Calculated properties

Q: What does TM give for atokite (Pd$_{3}$Sn) (-3% biaxial strain in the (001) plane)?
A: The volume is 15.4 Å³ per atom.
Experiment gives unstrained Pd3Sn (Pm-3m) a volume of 15.71 Å³/atom (diffraction).

Task: estimate the DFT-LDA result for Ga5N4As (space group R3m).
Answer: density of states within about 0.2 eV of the Fermi level 0.076 states/eV per atom

Task: estimate the r²SCAN result for intermetallic Ti$_{6}$AgAu (space group Pm$\bar{3}$).
Answer: density of states within about 0.2 eV of the Fermi level 0.988 states/eV per atom

Q: What does mBEEF give for TiNbMoAl2 (space group P-1) (+2% uniaxial strain along [001])?
A: The density of states within about 0.2 eV of the Fermi level is 0.732 states/eV per atom.

Q: What does mBEEF give for beta-CuGaO$_{2}$?
A: The onset of strong absorption (10 per μm) is 2.286 eV, the reflectance at 589 nm is 15.83 %, the refractive index at 589 nm is 2.223, the extinction coefficient at 589 nm is 0.420, the refractive index at 193 nm is 1.855 and the extinction coefficient at 193 nm is 0.697.

Q: What does r2SCAN+SOC give for Hg$_{2}$PoTe (space group P4/mmm) (+3% uniaxial strain along [110], other dimensions held)?
A: The density of states within about 0.2 eV of the Fermi level is 0.581 states/eV per atom, the mean Fermi velocity is 6.566 10⁵ m/s and the uniaxial stress, positive in tension is 1.872 GPa.

Q: What does HSE give for tungsten arsenide (WAs) (space group I4$_{1}$md) (on the lattice of TaAs)?
A: The calculated band gap is 0.00 eV.

Q: What does PET-OMat-S (machine-learned potential) give for Hf$_{4}$PbC$_{2}$Se (space group P$\bar{6}$m2) (remark: without LO-TO splitting)?
A: The highest zone-center phonon frequency is 580 cm⁻¹.